Computed values

Q: What does RPBE give for double perovskite Ba2NbO6Y?
A: The lowest q = 0 optical phonon frequency ν_opt (minus sign if imaginary) is -46.07 1/cm.

Task: estimate the PBE result for As3Ga5InP3 in P3m1, No. 156 (at p = 1.5 GPa).
Answer: volume per atom 22.7 Å^3/atom

Q: What does HSE06 give for HfO4Si in C2, No. 5 (at p = 3 GPa)?
A: The calculated bandgap is 6.68 eV.
When HfO4Si (amorphous) at ambient pressure is measured, the band gap is 6.0 eV.

Q: What does LDA give for a sheet of CuSe?
A: The average DOS within approximately ±0.2 eV of the Fermi level is 0.738 states/eV per atom.

Q: What does LDA give for ordered Zr0.5Ti0.5N in P4/mmm, No. 123?
A: The ΔEf is -2.18 eV atom⁻¹.

Q: What does PBEsol give for H2NbSc in Pmmm, No. 47 (+1.6% uniaxial strain parallel to [100])?
A: The volume per atom is 11.4 Å^3/atom.

Task: estimate the PET-OMAD-S (machine-learned potential) result for Mo5Ta in P2/m, No. 10 (remark: without LO-TO splitting).
Answer: highest-frequency Γ mode without LO–TO splitting 250 1/cm

Task: estimate the PET-OMat-S (machine-learned potential) result for ordered Ta0.5Nb0.5Rh3 in P4/mmm, No. 123.
Answer: Voigt–Reuss–Hill shear modulus 142.2 GPa, aggregate Young's modulus Y (VRH) 357.6 GPa, c11 379.7 GPa, c12 179.8 GPa, c13 179.8 GPa and c33 378.6 GPa

Task: estimate the r2SCAN result for C2MoSi in P3m1, No. 156 (+3% biaxial (10-10) strain at constant perpendicular cell length).
Answer: calculated bandgap 0.00 eV

Q: What does PET-OMat-S (machine-learned potential) give for BrCl2Rb3 in P-3m1, No. 164?
A: The c44 is 12.15 GPa, the Poisson's ratio (Voigt–Reuss–Hill average) is 0.300, the isotropic aggregate VP is 2.714 km/s, the transverse sound velocity vt of the polycrystalline aggregate is 1.452 km/s and the Debye temperature from elastic wave velocities is 149.2 K.

Q: What does PBE give for ordered Mg0.5Zn0.5Te in P-4m2, No. 115?
A: The density is 4.473 g/cm3, the mean nearest-neighbor separation is 2.725 Å, the a-axis lattice constant is 4.474 Å, the c is 6.396 Å and the Mg-site bond length averaged over the 4 nearest neighbours is 2.803 Å.

Task: estimate the r2SCAN result for α-NiS in P63/mmc, No. 194.
Answer: ΔEf -0.37 eV atom⁻¹
When it is measured, the formation enthalpy is -92.8 kJ/mol (NiAs type, 298 K).

Q: What does PBEsol give for wurtzite CdS (+2.4% biaxial (0001) strain at constant perpendicular cell length)?
A: The mean nearest-neighbor separation is 2.564 Å, the shortest Cd nearest-neighbour distance is 2.564 Å and the longest Cd bond length in the first coordination shell is 2.568 Å.

Task: estimate the LDA result for Pb2NbSnO6 in P4/mmm.
Answer: average DOS within approximately ±0.2 eV of the Fermi level 0.341 states/eV per atom

Task: estimate the LDA result for Si2Th in I4/mmm, No. 139 (remark: doubtful).
Answer: average DOS within approximately ±0.2 eV of the Fermi level 0.686 states/eV per atom

Task: estimate the PBE+D3(BJ) result for InBPSb in R3m.
Answer: volume per atom 21.6 Å^3/atom

Task: estimate the LDA result for AlB2Sb3 in Cmcm (remark: doubtful).
Answer: average DOS within approximately ±0.4 eV of the Fermi level 0.270 states/eV per atom

Q: What does rev-vdW-DF2 give for Cu2S2Se2W in P2, No. 3 (+4.5% uniaxial strain parallel to [010])?
A: The longest Cu bond length in the first coordination shell is 2.888 Å.

Q: What does PBE give for Li2MgMn3O8 in R-3m, No. 166?
A: The a-axis lattice constant is 5.774 Å, the c is 14.68 Å, the density is 3.890 g/cm3 and the mean nearest-neighbor separation is 1.929 Å.

Task: estimate the r2SCAN result for ordered Hf0.25Zr0.25Ti0.5O2 in C222, No. 21 (+3% uniaxial deformation along [010], cell otherwise fixed).
Answer: strain energy per atom 7.613 meV atom⁻¹ and uniaxial tensile stress (negative in compression) 6.649 GPa

Q: What does RPBE give for B2 CoFe (-3% uniaxial strain parallel to [110])?
A: The volume per atom is 11.8 Å^3/atom.
Experiment gives unstrained CoFe (Pm-3m) a volume of 11.66 Å³/atom (diffraction).

Q: What does PBEsol give for orthorhombic LaO3Y (relaxed from Pnma) (remark: doubtful: it includes the strain energy of another functional's geometry)?
A: The E − E(Cm) is -18.90 meV atom⁻¹.

Task: estimate the PET-OMat-S (machine-learned potential) result for Ag2BKN2 in I4/mmm, No. 139.
Answer: ΔEf 0.05 eV atom⁻¹

Q: What does HSE06 give for 6H-SiC in P63mc (+3% uniaxial strain along [0001])?
A: The calculated minimum vertical band gap is 4.092 eV.
In the lab, unstrained SiC (3C, F-43m) shows a smallest direct gap of 6.0 eV (298 K).